Computed values

1. Be$_{3}$Hg$_{2}$Se$_{3}$Te$_{2}$ in Cm, No. 8, uniaxial strain ε = +1% along [010]: PBEsol volume 23.3 Å³ per atom
2. BF$_{15}$O$_{3}$Te$_{3}$ in P6$_{3}$/m, No. 176, (0001) biaxial strain, ε = +1.5%: HSE06+D3 volume 15.4 Å³ per atom; vs expt.: unstrained BF15O3Te3 (P63/m): volume 15.40 Å³/atom (diffraction)
3. CaRuSi$_{3}$ in Cmmm, No. 65: r2SCAN density of states within about 0.2 eV of the Fermi level 0.437 states/eV per atom
4. Al$_{4}$Ni$_{3}$Ru$_{2}$W in P4mm, No. 99, uniaxial strain ε = +3% along [110]: PET-OMat-S (machine-learned potential) volume 13.2 Å³ per atom
5. Mn2Fe5Pd3 in P2/m: TM (remark: doubtful) density of states within about 0.2 eV of the Fermi level 0.797 states/eV per atom, spin polarisation near the Fermi level -5.06 %, largest spin moment on one atom 2.895 μB
6. TaS (tantalum monosulfide) in P6$_{3}$/mmc, No. 194: vdW-DF2 elastic constant C13 126.0 GPa, elastic constant C33 230.8 GPa, elastic constant C44 122.9 GPa, Poisson's ratio (Hill average) 0.303, longitudinal speed of sound in a polycrystal 4.867 km/s, transverse speed of sound in a polycrystal 2.587 km/s
7. Mn2OsSi in F-43m: WC volume 11.9 Å³ per atom
8. AgCuLi$_{5}$ in Imm2, No. 44: PBEsol density of states within about 0.2 eV of the Fermi level 0.355 states/eV per atom